Pd6 Sb2 Sn1 [#189], neutral antimony-on-palladium antisite defect (12-fold site), 27-atom supercell by GGA-PBEsol => density of states within about 0.4 eV of the Fermi energy 0.387 states/eV per atom
Ca1 Mn1 P2 Rh1 [#119], neutral vacancy on the rhodium sublattice, 25-atom supercell, elemental reference states by GGA-PBEsol => E_f 2.05 eV
O1 Te1 Y1 [#64] by r2SCAN+rVV10 => theoretical bandgap energy 0.00 eV
sillimanite (Al2SiO5) [#62], sulfur at the oxygen position (next to 1 Si), on 1 of 20 sublattice sites by optB88-vdW => theoretical widest band gap in the vicinity of the Fermi level 4.236 eV, theoretical energy gap between occupied and unoccupied states 4.236 eV; vs experiment: undoped Al2SiO5 (Pnma): band gap = 9.1 eV (single crystal, XPS valence edge plus core-level electron energy loss onset)
C1 Ge4 Si11 [#8], neutral vacancy on the silicon sublattice (site 5 of 11), 32-atom supercell by HISS => density of states within about 0.4 eV of the Fermi energy 0.120 states/eV per atom
Hf6N5 [C2/m] by r2SCAN+SOC => density of states within about 0.4 eV of the Fermi energy 0.336 states/eV per atom
C4 Cr1 Mo1 W2 [#189] by vdW-DF2 => density of states within about 0.4 eV of the Fermi energy 0.359 states/eV per atom
PtPd14Bi [Amm2], neutral Pd vacancy (site 5 of 7), 32-atom cell by vdW-DF-C09 => density of states within about 0.4 eV of the Fermi energy 1.492 states/eV per atom